Simulation summary

WC predicts that 18R-ZnS in R3m (+1% uniaxial strain along [0001], other dimensions held) has a me* of 0.17 m0. Experimentally, unstrained ZnS (phase not stated) has an electron mass of 0.27 m_e. PBEsol predicts that ordered Ge0.75Si0.25 in No. 187 has an average volume per atom of 22.1 Å3/atom. PBEsol predicts that Br2 Cu1 F1 V1 in No. 10 has a net spin moment of 0.00 μB/atom. PBE predicts that the indium gallium aluminum nitride InGaAl4N6 in No. 8 has a mh* (harmonic average over directions) of 0.748 m0. LAK predicts that Fe1 O6 Sb2 Ti1 in No. 25 (remark: not the ground state; doubtful: it includes the strain energy of another functional's geometry) has a formation energy per atom of -1.94 eV per atom. LDA predicts that fcc In has a density of electronic states g(E) within roughly 0.2 eV on either side of the Fermi level of 0.436 states/eV per atom and an average electron speed at the Fermi level of 14.82 10⁵ m/s. PET-MAD-S 1.6+D3(BJ) (machine-learned potential) gives tetragonal PtO (lattice fixed to that of PdO) (remark: without LO-TO splitting) a top zone-centre optical mode of 712 cm^-1. When unstrained PtO (P42/mmc) is measured, the highest zone-centre phonon is 657 cm⁻¹ (B1g, highest of Raman-active modes only, Raman scattering). GFN1-xTB (tight binding) gives ordered In0.2Al0.8P in No. 160 a c44 of 29.10 GPa, a Poisson's ratio (Voigt–Reuss–Hill average) of 0.294, a Vickers hardness (empirical model) of 4.996 GPa, a polycrystalline P-wave velocity of 6.374 km s⁻¹, a transverse acoustic velocity vT in polycrystalline form of 3.444 km s⁻¹ and a Debye temperature from elastic wave velocities of 405.5 K. HSE06 gives PbSnO2 in Cmc21 (at 3 GPa) a calculated minimum direct band gap of 2.199 eV. MACE-MPA-0 (machine-learned potential) gives Ba2 O9 Sn1 Sr1 Ti2 in No. 65 a lowest q = 0 optical phonon frequency ν_opt (minus sign if imaginary) of -234.8 cm^-1. PET-OMat-S (machine-learned potential) predicts that ScN in P63/mmc (+1.5% biaxial strain in the (0001) plane, other dimensions held) has an energy difference ΔE with respect to the unstrained lattice of 6.703 meV atom⁻¹ and an average in-plane stress (σxx + σyy)/2 (tensile > 0) of 5.142 GPa. r2SCAN gives PbGeSb2TeSe4 in Cm a calculated minimum direct band gap of 0.400 eV. PET-MAD-S 1.6 (machine-learned potential) gives C2 Ge1 Pb1 in No. 156 a B0 of 131 GPa. r2SCAN+rVV10 predicts that Be4I5Br3 in P1 (at 1 GPa) (remark: doubtful) has a me* of 0.48 m0. rev-vdW-DF2 gives alpha-SeBr (-0.8% biaxial strain parallel to (010)) a mh* (harmonic average over directions) of 1.217 m0, an energy difference ΔE with respect to the unstrained lattice of 0.677 meV atom⁻¹ and an average in-plane stress (σxx + σyy)/2 (tensile > 0) of -0.342 GPa. SevenNet-l3i5 (machine-learned potential) gives BaCO3 in C2/m a formation energy per atom of -2.27 eV per atom. When BaCO3 (witherite, Pnma) is measured, the formation enthalpy is -1216.3 kJ/mol (298 K). PET-OMat-S (machine-learned potential) predicts that RuRhAl2 in P4/mmm has a lowest q = 0 optical phonon frequency ν_opt (minus sign if imaginary) of 148.0 cm^-1. r2SCAN predicts that K3LaCl6 in Fm-3m has an average volume per atom of 36.9 Å3/atom. PBEsol predicts that the gallium yttrium nitride GaY2N3 in No. 156 has a mh* (harmonic average over directions) of 2.297 m0. PBE predicts that PtHg in P4/mmm has a Debye temperature from elastic wave velocities of 174.3 K. Measurements on PtHg (phase not stated) find a Debye temperature of 206 K (from two-phase Hg63Pt37 sample, Mössbauer recoil-free fraction). PBEsol gives C1 In2 P1 W2 in No. 38 a ρ of 10.66 g/cm³, a mean nearest-neighbor separation of 2.421 Å, an a of 3.021 Å, a cell parameter along the b axis of 2.997 Å, a c-axis length of 22.04 Å and an average distance from the P site to its 2 nearest neighbors of 2.369 Å. MACE-MPA-0 (machine-learned potential) predicts that the barium aluminum hafnium oxide BaAl2HfO6 in No. 155 (at 6 GPa) has an average volume per atom of 10.9 Å3/atom. rSCAN gives GeSi7 in Amm2 (+1% biaxial strain in the (100) plane, other dimensions held) a mh* (harmonic average over directions) of 0.194 m0. TPSS predicts that the lithium bismuth niobium oxide Li2BiNbO6 in No. 148 has a me* of 0.68 m0. HSE06@PBE gives chalcopyrite MgSiN2 in No. 122 (at 7.5 GPa) a calculated minimum direct band gap of 4.979 eV. Experimentally, MgSiN2 (Pna21) has a smallest direct gap of 6.35 eV (film, optical transmittance). LAK predicts that ordered Pb3P0.5As1.5 in No. 166 (ε_biax = +1.5% in the (0001) plane, all other strains zero) (remark: doubtful: the k-mesh, or the interpolation on it, may be too coarse) has a total DOS at the Fermi energy of 0.096 states/eV per atom. PBE+SOC gives a 2D slab of platinum selenide PtSe2 (+3% in-plane biaxial strain) a calculated energy gap of 1.13 eV. LAK predicts that Hf3 N1 Si4 Zr2 in No. 160 (remark: doubtful: it includes the strain energy of another functional's geometry) has a formation energy per atom of -0.64 eV per atom. PBEsol gives the mercury telluride HgTe in No. 119 an average volume per atom of 26.7 Å3/atom. In experiments on HgTe (F-43m), the volume is 33.85 Å³/atom (diffraction). LDA gives ordered Sn0.25Ge0.5Si0.25O2 in No. 65 (uniaxially strained by -1% along [100]) an energy difference ΔE with respect to the unstrained lattice of 1.337 meV atom⁻¹ and a uniaxial stress σ (positive in tension) of -4.525 GPa. PET-OMat-S (machine-learned potential) predicts that the lanthanum iron copper oxide La4FeCuO8 in No. 65 has an average volume per atom of 14.8 Å3/atom. PBE predicts that O4 Sn1 Te1 in No. 65 has an a of 7.035 Å, a cell parameter along the b axis of 7.051 Å, a c-axis length of 3.328 Å, a ρ of 6.243 g/cm³ and a mean nearest-neighbor separation of 2.121 Å.